Calculated properties

## TiMo2WGe8 (space group Pm, #6)
PET-MAD-S 1.6 (machine-learned potential) results
S-wave velocity of the polycrystalline material: 3.407 km/s
θ_D^el: 447.0 K

## Hf2ZrMoC4 (space group C2/m, #12), (010) surface, 8.1 Å thick
PBEsol results
N(E) within ~0.2 eV of E_F: 0.340 states/eV per atom

## Si5CGe4 (space group Imm2, #44), (100) surface, 3.7 Å thick
PBE results
remark: doubtful: it includes the strain energy of another functional's geometry
surface energy γ: 0.80 J/m^2

## CoSi2, (111)-oriented slab, approximately 12 Å thick, with Cu on the outermost Si sites
PBE results
E_vac − E_F: 4.58 eV

## GeSi3O8 (space group C2/m), N substituting for O (site 2 of 3), 4.17% N
LDA results
total spin magnetic moment of the cell: 1 μB
largest on-site spin moment: 0.846 μB

## Tl2BiSbSe4 (space group C2/m)
PBEsol results
Hill shear modulus: 23.47 GPa
Young's modulus (Voigt–Reuss–Hill average): 59.69 GPa
Poisson's ratio from the Hill-averaged bulk and shear moduli: 0.272
speed of sound (longitudinal, polycrystalline): 3.101 km/s
S-wave velocity of the polycrystalline material: 1.736 km/s
θ_D^el: 189.1 K

## ordered Hf0.5Zr0.5O2 (space group P-4m2, #115), La incorporated on the Hf sublattice (LaHf), 1 of 4 replaced
PBE results
total spin magnetic moment of the cell: 0.999 μB
largest on-site spin moment: 0.086 μB

## ZrTaSnS6 (space group Cm, #8), atomically thin sheet, 2-layer slab
LDA results
E_vac − E_F: 5.87 eV

## HfZr2TiO8 (space group Cmm2), neutral Ti-on-Zr antisite (site 1 of 2), 24-atom cell, from the pure elements
r²SCAN results
remark: doubtful: it includes the strain energy of another functional's geometry
E_f: 1.67 eV

## 2H-CdI2 (space group P-3m1, #164), atomically thin sheet, 1 layer thick
PET-OMAD-S+D3(BJ) (machine-learned potential) results
formation energy per atom: -0.77 eV atom⁻¹

## CsTlClI (space group P4mm), (110) surface, 7.0 Å film
PBE results
surface energy γ: 0.06 J/m^2

## Mg3SSe2 (space group P3m1), (11-20) surface, 8.3 Å film
PBE results
mean nearest-neighbour (NN) spacing: 2.470 Å
geometric slab thickness excluding atomic radii: 6.710 Å
shortest interatomic distance: 2.374 Å

## LiGaO2 (space group P4/mmm)
MACE-MPA-0 (machine-learned potential) results
volume per atom: 8.7 Å³ per atom
experimental value: LiGaO2 (Pna21): volume = 10.75 Å³/atom (diffraction)

## TlGaTeS (space group R3m), sheet, 1 layer
PET-MAD-S 1.6 (machine-learned potential) results
remark: doubtful: it includes the strain energy of another functional's geometry
cleavage energy: 0.10 J/m^2

## Pb2SnS3 (space group P21/m, #11), (010) surface, 8.4 Å thick
optB86b-vdW results
E_vac − E_VBM: 4.80 eV

## GeSi3C3Sn (space group Cm, #8), P incorporated on the Si sublattice (PSi) (next to 2 C), with 8.33% phosphorus
PBE results
unit-cell edge length a: 11.06 Å
length of lattice vector b: 3.381 Å
unit-cell edge length c: 6.090 Å
average distance from the dopant site to its 2 nearest neighbors: 1.868 Å
relative variation of the volume per atom: 0.046 %

## SrSnN2 (space group P4/nmm, #129), (100) surface, 4.0 Å thick
TPSS results
E_vac − E_VBM: 3.42 eV

## ordered SrHf0.25Zr0.25Ti0.5O3 (space group Pmm2, #25)
r²SCAN results
formation energy per atom: -3.51 eV atom⁻¹

## TaNbC2 (space group P1), Ti substituting for Nb (site 2 of 3), 1 in 6
r²SCAN results
N(E) within ~0.4 eV of E_F: 0.324 states/eV per atom

## hexagonal WN (space group P-6m2, #187)
PET-OMAD-S (machine-learned potential) results
volume per atom: 10.1 Å³ per atom
experimental value: volume = 10.23 Å³/atom (diffraction)

## IrCo6 (space group R-3, #148), (10-11) surface, 12.5 Å thick
PBEsol results
mean nearest-neighbour (NN) spacing: 2.404 Å
geometric slab thickness excluding atomic radii: 11.60 Å
shortest interatomic distance: 2.339 Å

## TaCu (space group R-3m, #166)
AM05 results
N(E) within ~0.4 eV of E_F: 0.746 states/eV per atom

## Rb2Sn2O3 (space group R-3m), neutral Sn vacancy, 28-atom cell, from the pure elements
PBE results
E_f: 3.62 eV

## Hf3AlN (space group Cmcm, #63), (110) surface, 6.3 Å thick
PBEsol results
N(E) within ~0.2 eV of E_F: 0.988 states/eV per atom